DFT results

When alpha-cesium lead iodide (pressure: 4 GPa) is calculated with GW (G₀W₀@PBE), the calculated smallest direct gap is 1.545 eV.
We ran DFT-PBEsol on Mn3CoFe3 [#8] (remark: doubtful) and found that its density of states within about 0.2 eV of the Fermi level is 1.543 states/eV per atom.
When SnF2Br2 [Cmmm] (-1.2% biaxial strain in the (010) plane) is calculated with r2SCAN+D3(BJ), the calculated band gap is 1.85 eV.
We ran DFT (r2SCAN) on TlPd5As [#123] (uniaxial strain ∥ [100]: -2%) and found that its volume is 16.5 Å³ per atom.
When Sb2STe2 [#160] (pressure: 3 GPa) is calculated with PET-OMat-S+D3(BJ) (machine-learned potential) (remark: without LO-TO splitting), the top optical phonon is 203 cm⁻¹.
We ran DFT-PBE on Ga2AlScN4 [#6] (remark: without LO-TO splitting) and found that its top optical phonon is 678 cm⁻¹.
When In2GaAlS6 [R3] is calculated with MACE-MPA-0 (machine-learned potential), the bulk modulus is 71 GPa.
When AlGa2N3 [#156] (+1.5% (0001) biaxial strain) is calculated with HSE06@PBE, the calculated smallest direct gap is 3.331 eV. In the lab, AlGa2N3 (alloy, P63mc) shows a band gap of 4.09 eV (film, photoluminescence peak).
When CaCuF3 [P2/m] is calculated with DFT-PBE, the energy of formation is -2.64 eV per atom.
We ran r2SCAN+D3(BJ) on Ga2Na2Se3Te [#156] (at the lattice parameters of In2Ga2Se3Te) and found that its mean distance to the nearest neighbour is 2.656 Å and its mean distance from the Na site to its 4 nearest neighbours is 2.906 Å.
We ran HSE06@PBE on CdMgGe2P4 [#82] and found that its calculated smallest direct gap is 2.131 eV.
When HfAl2SrO6 [#123] is calculated with DFT (r2SCAN), the mean electron mass is 0.60 electron masses.
We ran DFT-PBEsol on cubic perovskite NbSrO3 (remark: doubtful) and found that its density of states within about 0.2 eV of the Fermi level is 0.232 states/eV per atom.
When chalcopyrite magnesium silicon arsenide is calculated with DFT (r2SCAN), the mean electron mass is 0.35 electron masses.
When MoW2TaN4 [#164] (-2.4% (0001) biaxial strain) is calculated with MACE-MPA-0 (machine-learned potential), the volume is 9.9 Å³ per atom.
We ran DFT (r2SCAN) on GaInAl2N4 [P4/mmm] and found that its calculated smallest direct gap is 2.989 eV.